{"compound": "intermetallic Ti₃Co₄Cu", "space_group": "R3̄m", "method": "PBEsol", "K_0 [GPa]": 205}
{"compound": "platinum chromium oxide (PtCrO₄)", "space_group": "Cmmm", "method": "r²SCAN+U", "K_0 [GPa]": 240}
{"compound": "PtBe4Al", "space_group": "F-43m", "method": "r2SCAN", "K_0 [GPa]": 166}
{"compound": "barium scandium oxide (Ba₂Sc₂O₅)", "space_group": "Pbam", "method": "r²SCAN+rVV10", "K_0 [GPa]": 111}
{"compound": "intermetallic Zr₃TiFe₈", "space_group": "R3m", "method": "r2SCAN", "K_0 [GPa]": 138}
{"compound": "strontium zirconium oxide (Sr₃Zr₂O₇)", "space_group": "I4/mmm", "method": "r²SCAN+rVV10", "K_0 [GPa]": 144}
{"compound": "thulium chromium fluoride (TmCrF₆)", "space_group": "Fm3̄m", "method": "r²SCAN+U", "K_0 [GPa]": 103}
{"compound": "cubic germanium telluride", "space_group": "Fm3̄m", "method": "r²SCAN+rVV10", "K_0 [GPa]": 54, "measured": "GeTe (R3m): bulk modulus 36.7 GPa (resonant ultrasound spectroscopy at room temperature)"}
{"compound": "gadolinium zirconate", "space_group": "Fd3̄m", "method": "r2SCAN", "K_0 [GPa]": 177, "measured": "bulk modulus 174 GPa (ultrasonic pulse-echo)"}
{"compound": "GaAl7O12", "space_group": "R-3", "method": "r2SCAN", "K_0 [GPa]": 254}
{"compound": "strontium telluride (SrTe₂)", "space_group": "I4/mcm", "method": "r²SCAN+U+rVV10", "K_0 [GPa]": 37}
{"compound": "Co₂GeSi", "space_group": "P2₁", "method": "r2SCAN", "K_0 [GPa]": 209}
{"compound": "cesium lithium gallium oxide (Cs₂Li₃GaO₄)", "space_group": "Ibam", "method": "r2SCAN", "K_0 [GPa]": 52}
{"compound": "strontium iridium oxide (SrIrO₄)", "space_group": "C2/c", "method": "r2SCAN", "K_0 [GPa]": 74}
{"compound": "BaBS₃", "space_group": "P1", "method": "r2SCAN", "K_0 [GPa]": 27}
{"compound": "Sc₃CO₂", "space_group": "C2/m", "method": "r2SCAN", "K_0 [GPa]": 181}